Compound	Space group	Case	Theory	Remark	Computed band gap E<sub>g</sub> [eV]	measured
GeSeS	I2<sub>1</sub>2<sub>1</sub>2<sub>1</sub>, no. 24	-	PBEsol	-	1.60	-
TiCrN2	P4/mmm	-	WC	-	0.00	-
La2O2Te	I4/mmm	(101) surface, 11.8 Å film	HSE06	-	2.06	-
TiAs<sub>2</sub> (titanium diarsenide)	Pnnm, no. 58	(010) facet, 9.8 Å film	PBEsol	-	0.00	-
Ga<sub>2</sub>AlAsSb<sub>2</sub>(100) surface	Imm2, no. 44	8.6 Å film	HSE06@PBE	-	1.04	-
FeAl	Pm-3m	(110) surface, 10.1 Å film	MS2	-	0.00	bulk FeAl (Pm-3m): band gap = 0 eV (metallic, no gap)
CdMnSe<sub>2</sub>	R3m, no. 160	-	PBE	doubtful: the gap is so narrow that the bands may be crossed or inverted	0.14	-
Fe5CoNi2	Cmm2	-	r2SCAN	-	0.00	-
6H-CdI2	P3m1	sheet, 4 layers	HSE06	-	3.26	bulk CdI2 (phase not stated): band gap = 3.1 eV (bulk)
Li<sub>3</sub>PS<sub>4</sub> (lithium thiophosphate)	I-42m, no. 121	(100) facet, 11.1 Å film	PBE0@PBE	-	4.18	-
Al<sub>4</sub>As<sub>3</sub>F<sub>3</sub>(010) surface	Cm, no. 8	7.9 Å film	HSE06@PBE	-	2.63	-
NbWCN(11-20) surface	P3m1, no. 156	7.3 Å film	r2SCAN+SOC	-	0.00	-
Au<sub>2</sub>Ag(11-20) surface	P-3m1, no. 164	7.2 Å film	LDA	-	0.00	-
Pb<sub>4</sub>SnS<sub>3</sub>Te<sub>2</sub>	I4mm, no. 107	-	r2SCAN+rVV10	doubtful: the gap is so narrow that the bands may be crossed or inverted	0.12	-
m-hafnia(010) surface	-	10.3 Å film	PBEsol	-	1.88	bulk HfO2 (monoclinic, P21/c): band gap = 5.7 eV
Mo<sub>3</sub>Co<sub>3</sub>Ge<sub>2</sub>Si<sub>2</sub>	Pm, no. 6	-	r2SCAN	-	0.00	-
MgCd<sub>4</sub>Se<sub>2</sub>Te<sub>3</sub>	I-4m2, no. 119	-	vdW-DF	-	0.99	-
Bi<sub>2</sub>Te<sub>2</sub>Se	R-3m, no. 166	two-dimensional structure, 1 layer	SCAN	-	1.05	Bi2Te2Se (R-3m): band gap = 0.3 eV (n-type)
NaC (sodium carbide)	I4<sub>1</sub>/acd, no. 142	(110) facet, 11.9 Å film	LAK	-	3.50	-
diamond cubic silicon(111) surface	Fd-3m, no. 227	15.8 Å film, hydrogen-capped	HSE06	-	1.57	bulk Si (adamantine, Fd-3m): band gap = 1.12 eV (300 K)
KO3Br	R3m	(11-20) surface, 11.8 Å film	HSEsol	-	5.49	-
cubic zirconium nitride(001) surface	-	15.9 Å film	r2SCAN	-	0.00	bulk ZrN (NaCl type, Fm-3m): band gap = 0 eV (a metal, no gap)
ZnO	F-43m	(110) surface, 8.2 Å film	PBE	-	1.26	bulk ZnO (zinc blende, F-43m): band gap = 3.27 eV
CuPt-ordered Ga<sub>0.5</sub>Al<sub>0.5</sub>As(11-20) surface	R3m, no. 160	6.1 Å film	HSEsol	-	0.89	-